Computed values

Task: estimate the AM05 result for In4Al3P5Sb2 in Cm.
Answer: computed largest gap near E$_{F}$ 0.496 eV and computed energy gap between occupied and unoccupied states 0.496 eV

Q: What does HSE give for Mg2CdZn2O5 in I-4m2?
A: The computed largest gap near E$_{F}$ is 2.725 eV and the computed energy gap between occupied and unoccupied states is 2.725 eV.

Q: What does Hartree-Fock give for a neutral zinc monovacancy (V$_{Zn}$) in MgCdZnO$_{3}$ in P6$_{3}$mc (48-atom cell) (remark: doubtful)?
A: The computed largest gap near E$_{F}$ is 7.144 eV and the computed energy gap between occupied and unoccupied states is 7.144 eV.

Q: What does HISS give for a neutral O vacancy (site 1 of 3) in V3O7 in Pmmn (40-atom cell) (remark: doubtful)?
A: The computed largest gap near E$_{F}$ is 1.213 eV.

Q: What does r²SCAN give for PdTl$_{2}$F$_{6}$ in Fm$\bar{3}$m?
A: The computed largest gap near E$_{F}$ is 1.954 eV and the computed energy gap between occupied and unoccupied states is 1.954 eV.

Q: What does HSE give for KMgH$_{9}$C$_{2}$O$_{10}$ in P$\bar{1}$?
A: The computed largest gap near E$_{F}$ is 7.096 eV and the computed energy gap between occupied and unoccupied states is 7.096 eV.

Q: What does DFT-LDA give for GeSe$_{2}$ in C2/m?
A: The computed largest gap near E$_{F}$ is 0.711 eV and the computed energy gap between occupied and unoccupied states is 0.711 eV.
Experimentally, GeSe2 (P21/c) has a band gap of 2.74 eV (at an unstated temperature).

Q: What does r²SCAN give for a neutral Mo interstitial in K2MoO2S2 in C2/c (28-atom cell)?
A: The computed largest gap near E$_{F}$ is 0.829 eV and the computed energy gap between occupied and unoccupied states is 0.829 eV.